HSE06 run on MgCd2SeTe2 [Cm] finished: computed widest band gap in the vicinity of the Fermi level = 1.849 eV, computed E_gap (HOMO-LUMO) = 1.849 eV
HISS+SOC run on CaCu2S2 [P-3m1] finished: computed widest band gap in the vicinity of the Fermi level = 2.999 eV, computed E_gap (HOMO-LUMO) = 2.999 eV
r²SCAN run on Li2MgCdBi2 [P-4m2] finished: computed widest band gap in the vicinity of the Fermi level = 0.222 eV, computed E_gap (HOMO-LUMO) = 0.222 eV
HSE06 run on Rb2FeI4 [P21], chlorine substitutional on iodine (site 1 of 4), 1 out of 16 (remark: doubtful) finished: computed widest band gap in the vicinity of the Fermi level = 3.336 eV
PBEsol run on Pb8S5Se3 [Pm], neutral Pb vacancy (site 1 of 8), 32-atom cell finished: computed widest band gap in the vicinity of the Fermi level = 0.218 eV, computed E_gap (HOMO-LUMO) = 0.000 eV
HSE03 run on rhombohedral Al4C3 [R-3m], tungsten substitutional on aluminum (4-fold site), 1 out of 28 (remark: doubtful: the moment doesn't fit the electron count, so bands are partly filled on this k-mesh) finished: computed widest band gap in the vicinity of the Fermi level = 1.169 eV, computed E_gap (HOMO-LUMO) = 0.000 eV, total magnetization of the cell = 1.5 Bohr magnetons, maximum atom-resolved spin moment = 0.736 Bohr magnetons [observed: undoped Al4C3 (R-3m): band gap 2.3 eV (single crystal, optical absorption)]
LDA run on AgNCO [P21/m], sulfur substitutional on oxygen, 1 out of 8 finished: computed widest band gap in the vicinity of the Fermi level = 1.328 eV, computed E_gap (HOMO-LUMO) = 1.328 eV
HSE06 run on 1T-PtS2, cobalt substitutional on platinum, 1 out of 9 finished: computed widest band gap in the vicinity of the Fermi level = 0.744 eV, computed E_gap (HOMO-LUMO) = 0.000 eV [observed: undoped PtS2 (P-3m1): band gap 0.95 eV (layer-type structure)]
DD-PBE0+SOC run on BaSr2S3 [Immm] finished: computed widest band gap in the vicinity of the Fermi level = 3.834 eV, computed E_gap (HOMO-LUMO) = 3.834 eV
TM run on CN [Pnnm] finished: computed widest band gap in the vicinity of the Fermi level = 4.028 eV, computed E_gap (HOMO-LUMO) = 4.028 eV
HSE06+D3(BJ) run on AuGaTe2 [P1] finished: computed widest band gap in the vicinity of the Fermi level = 0.676 eV, computed E_gap (HOMO-LUMO) = 0.676 eV
r2SCAN+D4 run on HgZnSe2 [P-4m2], bromine substitutional on selenium, 1 out of 16 finished: computed widest band gap in the vicinity of the Fermi level = 0.357 eV, computed E_gap (HOMO-LUMO) = 0.000 eV
revPBE0 run on Zr3Pd4Sb4 [I-42m], neutral antimony vacancy (site 1 of 2), cell size N_atoms = 33 finished: computed widest band gap in the vicinity of the Fermi level = 0.480 eV, computed E_gap (HOMO-LUMO) = 0.000 eV
HSE06 run on CdZn7S7Se [Pm], neutral H interstitial, 32-atom cell finished: computed widest band gap in the vicinity of the Fermi level = 2.032 eV, computed E_gap (HOMO-LUMO) = 0.000 eV
DD-RSH-CAM run on LaO2 [Immm], gadolinium substitutional on lanthanum, 1 out of 10 finished: computed widest band gap in the vicinity of the Fermi level = 6.135 eV, computed E_gap (HOMO-LUMO) = 6.135 eV, total magnetization of the cell = 7 Bohr magnetons, maximum atom-resolved spin moment = 6.984 Bohr magnetons
rev-vdW-DF2 run on Zn4S3Te [Cm], neutral O interstitial, 32-atom cell finished: computed widest band gap in the vicinity of the Fermi level = 0.737 eV, computed E_gap (HOMO-LUMO) = 0.737 eV
EV93 run on zinc blende GaN, chromium substitutional on gallium, 1 out of 27 finished: computed widest band gap in the vicinity of the Fermi level = 1.160 eV, computed E_gap (HOMO-LUMO) = 0.000 eV [observed: undoped GaN (F-43m): band gap 3.28 eV]
evGW@r2SCAN run on Y2Sc3AlN6 [Pm], neutral aluminum-on-yttrium antisite defect (site 2 of 2), cell size N_atoms = 24 finished: computed widest band gap in the vicinity of the Fermi level = 1.632 eV, computed E_gap (HOMO-LUMO) = 1.632 eV
B3LYP run on GeSiO4 [P-421m], neutral oxygen vacancy (next to 2 Ge and 1 Si), cell size N_atoms = 24 finished: computed widest band gap in the vicinity of the Fermi level = 4.637 eV, computed E_gap (HOMO-LUMO) = 4.637 eV
HISS+SOC run on Sn2Si4C5Ge [P2], neutral carbon vacancy (site 1 of 3), cell size N_atoms = 24 finished: computed widest band gap in the vicinity of the Fermi level = 1.097 eV, computed E_gap (HOMO-LUMO) = 1.097 eV
PBEsol run on B2 BaTe, neutral tellurium vacancy, cell size N_atoms = 32 finished: computed widest band gap in the vicinity of the Fermi level = 0.842 eV, computed E_gap (HOMO-LUMO) = 0.000 eV
HLE17 run on W3MoS3Te5 [P1], neutral interstitial hydrogen, cell size N_atoms = 24 finished: computed widest band gap in the vicinity of the Fermi level = 0.397 eV, computed E_gap (HOMO-LUMO) = 0.000 eV
HSE06 run on SrTa2O6 [P4/mmm], hafnium substitutional on tantalum, 1 out of 8 (remark: doubtful: the k-mesh, or the interpolation on it, may be too coarse) finished: computed widest band gap in the vicinity of the Fermi level = 3.574 eV [observed: undoped SrTa2O6 (phase not stated): band gap 4.4 eV (powder)]
r²SCAN run on MnZn2O3 [Cc], neutral interstitial hydrogen, cell size N_atoms = 36 finished: computed widest band gap in the vicinity of the Fermi level = 0.306 eV, computed E_gap (HOMO-LUMO) = 0.000 eV
HSE06 run on KBaVF6 [P3m1], neutral interstitial lithium, cell size N_atoms = 27 finished: computed widest band gap in the vicinity of the Fermi level = 3.287 eV, computed E_gap (HOMO-LUMO) = 0.104 eV, total magnetization of the cell = 7 Bohr magnetons, maximum atom-resolved spin moment = 2.038 Bohr magnetons
TPSS run on In5Al3P7Sb [Pm] finished: computed widest band gap in the vicinity of the Fermi level = 0.863 eV, computed E_gap (HOMO-LUMO) = 0.863 eV
HSE06 run on Ba2LaTaO6 [C2/m] finished: computed widest band gap in the vicinity of the Fermi level = 5.135 eV, computed E_gap (HOMO-LUMO) = 5.135 eV
CAM-B3LYP run on CdFe2O4 [I41/amd] finished: computed widest band gap in the vicinity of the Fermi level = 6.109 eV, computed E_gap (HOMO-LUMO) = 6.109 eV, maximum atom-resolved spin moment = 4.190 Bohr magnetons [observed: CdFe2O4 (Fd-3m): band gap 2.3 eV (n-type electrode)]
DD-r2SCANH run on Cu3NbS3Se [R3m], neutral niobium vacancy, cell size N_atoms = 32 finished: computed widest band gap in the vicinity of the Fermi level = 1.232 eV, computed E_gap (HOMO-LUMO) = 0.000 eV, total magnetization of the cell = 1 Bohr magnetons, maximum atom-resolved spin moment = 0.213 Bohr magnetons
HSE06 run on BeP2 [C2/c], indium substitutional on phosphorus (site 2 of 5), 1 out of 32 finished: computed widest band gap in the vicinity of the Fermi level = 0.702 eV, computed E_gap (HOMO-LUMO) = 0.702 eV
HSE06 run on In3Ga4AlAs8 [Amm2] finished: computed widest band gap in the vicinity of the Fermi level = 0.987 eV, computed E_gap (HOMO-LUMO) = 0.987 eV
M08-SO run on Ga7NAs6 [I-4m2] finished: computed widest band gap in the vicinity of the Fermi level = 2.512 eV, computed E_gap (HOMO-LUMO) = 2.512 eV